Calculated properties

* Al$_2$GaN$_3$ (I$\bar{4}$m2, No. 119), +2.4% uniaxial strain along [100]: GGA-PBEsol total energy per atom referenced to zero strain 5.411 meV/atom, uniaxial tensile stress (negative in compression) 6.687 GPa
* Sb$_3$AlN$_3$As (Pm, No. 6): r²SCAN (remark: without LO-TO splitting) maximum zone-center phonon frequency (no LO-TO splitting) 732 cm-1
* Al$_2$La$_6$CO (Fm$\bar{3}$m, No. 225): r²SCAN formation energy -0.9 eV atom⁻¹
* Al$_2$RbCsS$_4$ (C2, No. 5): r2SCAN+D4 average electron effective mass 0.35 m₀
* PdMgTe (F$\bar{4}$3m, No. 216): r²SCAN V/N 21 Å3/atom
* SnZnCu$_2$S$_4$ (P$\bar{4}$2c, No. 112): GGA-PBEsol V/N 19 Å3/atom; vs measured: SnZnCu2S4 (I-4): volume 20.02 Å³/atom (293 K, diffraction)
* ZnCd$_6$Se$_7$ (R3m, No. 160): HSE minimum optical phonon frequency ω$_{min}$ at the Γ point (imaginary modes negative) 20.25 cm-1
* BaAgGe3 (I4mm): MACE-MPA-0 (machine-learned potential) compression modulus 53 GPa
* Ga2Si4O11 (P-1): sX-LDA theoretical bandgap energy 5.3 eV
* MgLi$_2$GeSe$_2$S$_2$ (C2, No. 5): HSE V/N 23 Å3/atom
* TaRuVO$_6$ (P4$_2$nm, No. 102): HSE total magnetic moment per atom 0.2 μB per atom
* Mo3S3Se2Te (P3m1): GFN1-xTB (tight binding) (remark: doubtful: it relaxed to a cell whose proportions differ from the given one's by over 8%) V/N 19 Å3/atom
* CuPtTi (P4/nmm, No. 129), on the lattice of TiPtAu: GGA-PBEsol theoretical bandgap energy 0.0 eV
* ordered HgS$_{0.25}$Te$_{0.75}$ (P3m1, No. 156): r²SCAN ρ 7.631 g/cm^3, mean nearest-neighbor separation 2.741 Å, length of lattice vector a 4.536 Å, length of lattice vector c 14.86 Å, ⟨d⟩ from the Hg site to its 4 NNs 2.784 Å
* HfTeH$_2$ (R$\bar{3}$m, No. 166): PET-OMAD-S+D3(BJ) (machine-learned potential) (remark: without LO-TO splitting) maximum zone-center phonon frequency (no LO-TO splitting) 1328 cm-1
* Ru (Fm$\bar{3}$m, No. 225): HSE12s density of electronic states g(E) within roughly 0.2 eV on either side of the Fermi level 0.798 states/eV per atom, Fermi velocity averaged over the Fermi surface 9.265 10⁵ m/s
* Sc$_2$HgSe$_2$Te$_2$ (C2, No. 5): r²SCAN V/N 34 Å3/atom
* Pt$_3$Co (I4/mmm, No. 139): r²SCAN (remark: without LO-TO splitting) maximum zone-center phonon frequency (no LO-TO splitting) 195 cm-1
* Hg2Be4S3Se3 (P3m1): HSE theoretical direct gap E$_g$,dir 2.004 eV
* NbLiO$_3$ (P4mm, No. 99): SCAN V/N 13 Å3/atom; vs measured: NbLiO3 (R3c): volume 10.61 Å³/atom (293 K, diffraction)
* NbMo (Fd$\bar{3}$m, No. 227): GGA-PBEsol (remark: doubtful) density of electronic states g(E) within roughly 0.2 eV on either side of the Fermi level 0.671 states/eV per atom, Fermi velocity averaged over the Fermi surface 7.191 10⁵ m/s
* TlHg$_2$LiSeS$_3$ (Cm, No. 8): r²SCAN V/N 26 Å3/atom
* Ga4PAsSb2 (Pmm2): vdW-DF3-opt2 formation energy -0.2 eV atom⁻¹
* TaNa$_3$Se$_2$S$_2$ (Fmm2, No. 42): HSE transverse sound velocity v$_t$ of the polycrystalline aggregate 1.376 km/s, Debye temperature (elastic) 148.0 K